Computed values

Zr₅Sb₄ (P6₃/mcm, No. 193), biaxially strained by -2% in the (112̄0) plane by DFT-PBEsol (remark: doubtful) -> energy relative to the unstrained cell 11.54 meV/atom
Ag₄TeO₄S (P2₁3, No. 198), under 10 GPa pressure by DFT (r2SCAN) -> hole mass (harmonic mean over directions) 6.340 m_e
Ru3Ir2PdNi6 (Pmm2), on the lattice of Fe3Ir2PdNi6 by GAM -> theoretical band gap 0.0 eV
lanthanum titanium trioxide (Imma, No. 74) by HSEsol -> theoretical band gap 0.0 eV; vs experimental value: LaTiO3 (Pnma): band gap = 0.2 eV (300 K, optical conductivity)